Calculated properties

HfZrMoZn (P4mm) by HISS → volume 18.6 Å³/atom
WSSe (P6̄m2), shear strain of +1.2% between the [11̄00] and [0001] directions by r2SCAN+D3(BJ) (remark: without LO-TO splitting) → top optical phonon 431 cm-1; vs experiment: WSSe (Janus 2H-type monolayer, P3m1): highest zone-centre phonon = 423 cm⁻¹ (monolayer, 10 K, Raman)
GaNi₂Sb (P6̄m2) by WC → density of states within about 0.2 eV of the Fermi level 0.531 states/eV per atom, mean Fermi velocity 6.343 10⁵ m/s
ZrSn2 (I4/mcm), on the lattice of NbSn2 by HSE → density of states within about 0.2 eV of the Fermi level 0.588 states/eV per atom
Cu3Au-type MgPt₃ by PET-OMat-S (machine-learned potential) → volume 15.5 Å³/atom; vs experiment: MgPt3 (P4/mmm): volume = 14.00 Å³/atom (diffraction)
PtMgO₃ (R3c) by GGA-PBEsol → mean electronic relative permittivity 9.273, long-wavelength refractive index (mean over directions) 3.045
ScIr2In (Fm-3m), on the lattice of ScNi2In by WC+SOC → density of states within about 0.2 eV of the Fermi level 0.143 states/eV per atom
ZnPdRhLi (F4̄3m) by HSE → bulk modulus 129 GPa
LiO (P6̄2m), at a pressure of 3 GPa by GGA-PBEsol → lowest optical phonon at the zone centre (negative if imaginary) 126.4 cm⁻¹, mean lattice thermal conductivity at 300 K 9.063 W/(m K), lattice thermal conductivity across the c axis at 300 K 8.258 W/(m K), lattice thermal conductivity along the c axis at 300 K 10.67 W/(m K), mean lattice thermal conductivity at 300 K with a single isotope of each element 9.109 W/(m K)
15R-SiC, -0.8% uniaxial deformation along [112̄0] by non-SCC DFTB (tight binding) → volume 10.5 Å³/atom; vs experiment: unstrained SiC (P3m1): volume = 10.34 Å³/atom (diffraction)
CuPdCo (Imm2) by GGA-PBEsol → volume 12.3 Å³/atom
C₂F₆O₃ (P1̄), at a pressure of 3 GPa by DD-RSH-CAM → theoretical band gap 12.66 eV
AuCaSi (P4/nmm), fixed CaRhSi cell by SCAN → density of states within about 0.2 eV of the Fermi level 0.450 states/eV per atom
CoIrNb (P6₃/mmc), +1.2% uniaxial deformation along [112̄0] by PET-OMat-S (machine-learned potential) → volume 14.2 Å³/atom
ZnMgO₂ (P4/nmm) by PBEsol+U → theoretical band gap 2.56 eV; vs experiment: ZnMgO2 (alloy, P63mc): band gap = 4.5 eV (film)
Fe₂LiSi (Fm3̄m) by MACE-MPA-0 (machine-learned potential) → energy of formation -0.17 eV/atom
In₄S₄TeSe (C2/m) by GGA-PBEsol → energy of formation -0.41 eV/atom
AlNb₂WC₂ (P3m1) by GGA-PBEsol → density of states within about 0.4 eV of the Fermi level 0.414 states/eV per atom, shear modulus (Hill average) 140.4 GPa, Young's modulus (Hill average) 349.8 GPa, elastic constant C11 413.2 GPa, elastic constant C12 150.0 GPa, elastic constant C13 141.0 GPa
GaCaSr₂N₃ (P4/mmm) by PET-OMat-S (machine-learned potential) → volume 18.7 Å³/atom
BeO (P42/mnm), +4.5% uniaxial strain along [100] by DFT-LDA → lowest optical phonon at the zone centre (negative if imaginary) 197.4 cm⁻¹, mean electronic relative permittivity 3.026, long-wavelength refractive index (mean over directions) 1.740; vs experiment: unstrained BeO (P63mc): electronic permittivity = 2.9 (from n squared); unstrained BeO (hexagonal, P63mc): refractive index = 1.719 (293 K)
Cu₃Ga₂YO₆ (C2/m) by GGA-PBEsol (remark: doubtful: it relaxed to a cell whose proportions differ from the given one's by over 8%) → shear modulus (Hill average) 48.45 GPa, Young's modulus (Hill average) 131.0 GPa, highest zone-centre vibration of the computed cell 694.8 cm⁻¹, energy of mixing from YCuO2 and GaCuO2 in the R-3m structure 51.39 meV/atom, Poisson's ratio (Hill average) 0.352, longitudinal speed of sound in a polycrystal 6.026 km/s
Zr2AuB2 (Cmmm) by rev-vdW-DF2 (remark: doubtful: it includes the strain energy of another functional's geometry) → energy of formation -0.81 eV/atom
Ni2ZnSb (Fm-3m) by r²SCAN → density 9.284 g/cm³, mean distance to the nearest neighbour 2.606 Å, lattice constant a 6.017 Å, mean distance from the Zn site to its 8 nearest neighbours 2.606 Å
Sr2AlTaO6 (I4/m) by PET-MAD-S 1.6 (machine-learned potential) → bulk modulus 176 GPa